{"compound": "PtPdNi₂Si₂", "space_group": "#156", "system": "(112̄0) facet, 7.7 Å film", "method": "PBEsol", "work function Φ [eV]": 4.79}
{"compound": "V2CAs", "space_group": "P63/mmc", "system": "(11-20) surface, 4.6 Å film", "method": "r²SCAN", "work function Φ [eV]": 4.41}
{"compound": "Sb₂Te₃", "system": "substitutional Br impurity at the Te site (3-fold site) in a sheet, 1 in 21", "method": "r²SCAN", "remark": "doubtful", "work function Φ [eV]": 4.15}
{"compound": "HfTa2C3", "space_group": "Immm", "system": "(010) surface, 4.5 Å film", "method": "optB88-vdW", "work function Φ [eV]": 3.39}
{"compound": "4Hb-TaSe2", "space_group": "P63/mmc", "system": "sheet, 2 layers", "method": "optB86b-vdW", "remark": "doubtful", "work function Φ [eV]": 5.57}
{"compound": "CuAl2-type CrSb₂", "system": "(101) facet, 6.5 Å film", "method": "r²SCAN", "work function Φ [eV]": 4.61}
{"compound": "MoFeCuMg", "space_group": "#99", "system": "(110) facet, 7.5 Å film", "method": "PBE", "work function Φ [eV]": 3.95}
{"compound": "TaMo₃S₈", "system": "sheet", "method": "LDA", "work function Φ [eV]": 6.14}
{"compound": "WFeCo₂P₂", "space_group": "#31", "system": "(100) facet, 5.4 Å film", "method": "PBEsol", "work function Φ [eV]": 4.87}
{"compound": "hexagonal close-packed Re", "system": "(112̄0) facet, 8.3 Å film", "method": "PBE", "work function Φ [eV]": 4.43, "experiment": "work function 5.08 eV (single crystal, (11-20) face, clean surface, field emission)"}
{"compound": "Ag₂CuSn", "space_group": "#11", "system": "(010) facet, 9.1 Å film", "method": "RPBE", "work function Φ [eV]": 4.16}
{"compound": "Co2GaAs", "system": "(001) film, about 9 Å thick (on the ordered crystal's own axes), with Pt for the outermost Co", "method": "revPBE", "remark": "doubtful", "work function Φ [eV]": 4.79}
{"compound": "TaNbC₂", "space_group": "#166", "system": "(101̄0) facet, 5.5 Å film", "method": "PBE", "work function Φ [eV]": 4.15}
{"compound": "FeTi2S4", "space_group": "C2/m", "system": "(001) surface, 15.0 Å film", "method": "PBE", "remark": "doubtful", "work function Φ [eV]": 4.81}
{"compound": "AlN", "system": "neutral vacant N site in a sheet, 32-atom cell", "method": "PBE", "work function Φ [eV]": 2.63}
{"compound": "NiZn", "system": "(110) film, about 8 Å thick, with Hg for the outermost Zn", "method": "PBEsol", "work function Φ [eV]": 4.66}
{"compound": "alpha-LiBi", "system": "(110) facet, 11.8 Å film", "method": "PBEsol", "remark": "doubtful", "work function Φ [eV]": 4.00}
{"compound": "TaAl", "space_group": "#187", "system": "(112̄0) facet, 8.8 Å film", "method": "r²SCAN", "work function Φ [eV]": 3.79}
{"compound": "C49-TiSi₂", "system": "(001) facet, 5.3 Å film", "method": "revPBE", "work function Φ [eV]": 4.32, "experiment": "TiSi2 (Fddd): work function 3.95 eV"}
{"compound": "ZrTiSi2", "space_group": "Pmn21", "system": "(010) surface, 6.7 Å film", "method": "LDA", "work function Φ [eV]": 2.97}
{"compound": "NaZnSb", "system": "(100) film, about 11 Å thick, with K for the outermost Na", "method": "WC", "work function Φ [eV]": 2.83}
{"compound": "SrPbCuO3", "space_group": "Imm2", "system": "(100) surface, 7.0 Å film", "method": "PBEsol", "work function Φ [eV]": 2.63}
{"compound": "BeZrB", "system": "(11-20) film, about 8 Å thick (on the ordered crystal's own axes), with Ga for the outermost Be", "method": "LDA", "work function Φ [eV]": 4.69}
{"compound": "vulcanite (CuTe)", "system": "sheet, 3 layers", "method": "revPBE+D3(BJ)", "work function Φ [eV]": 4.30}
{"compound": "TaGeC2", "space_group": "P63mc", "system": "(10-10) surface, 11.3 Å film", "method": "PBE", "work function Φ [eV]": 4.52}
{"compound": "Au", "space_group": "Fm-3m", "system": "(111) surface, 14.2 Å film", "method": "PBEsol+D3(BJ)", "work function Φ [eV]": 5.30, "experiment": "work function 5.5 eV ((111) face, two-photon photoemission)"}
{"compound": "PbO-type FeTe", "system": "sheet, 1 layer", "method": "PBE+D3(BJ)", "work function Φ [eV]": 4.25, "experiment": "FeTe (P4/nmm): work function 4.43 eV (film, 10 layers, (001) face, UPS)"}
{"compound": "Mn₂Sb", "space_group": "#129", "system": "(100) facet, 3.9 Å film", "method": "PBEsol", "remark": "not the ground state", "work function Φ [eV]": 4.21}
{"compound": "CrO2", "system": "(001) film, about 7 Å thick, with S for the outermost O", "method": "PBEsol", "work function Φ [eV]": 5.35}
{"compound": "Ag", "space_group": "#225", "system": "(111) facet, 16.4 Å film", "method": "r2SCAN+SOC", "work function Φ [eV]": 4.35, "experiment": "work function 4.72 eV (fcc, (111) face, photoelectric measurement)"}
{"compound": "marcasite-type RuSb2", "space_group": "Pnnm", "system": "(100) surface, 15.0 Å film", "method": "HSEsol", "remark": "doubtful: the step to a band edge, which was taken from another method's bands, may not hold here", "work function Φ [eV]": 4.91}
{"compound": "Ni₂B", "space_group": "#140", "system": "(101) facet, 4.8 Å film", "method": "PBE", "work function Φ [eV]": 4.96}